Calculations on UNi2P2 in I4/mmm (+0.75% uniaxial strain along [110]) with PBEsol+SOC yield a net spin moment of 0.28 μ_B/atom.
Calculations on tetragonal Cu4 Ge1 Mg2 Zr1 in P4/mmm with MACE-MPA-0 (machine-learned potential) yield a c44 of 48.20 GPa, a Voigt-Reuss-Hill Poisson ratio ν_VRH of 0.327, a longitudinal wave velocity of the polycrystalline aggregate of 4.728 km/s, a transverse wave speed cT in a polycrystalline solid of 2.397 km/s and a Debye temperature (elastic) of 318.8 K.
With PET-OMat-S (machine-learned potential), we obtain for trigonal Al1 Cu3 Ga1 Hf2 Ni1 in P3m1 (ε_biax = +0.75% in the (0001) plane) a cell volume per atom of 15.1 Å^3/atom.
Calculations on SrSi2-type BaSi2 with r2SCAN yield a cell volume per atom of 25.5 Å^3/atom. As measured, BaSi2 (P-3m1) has a volume of 25.20 Å³/atom (diffraction).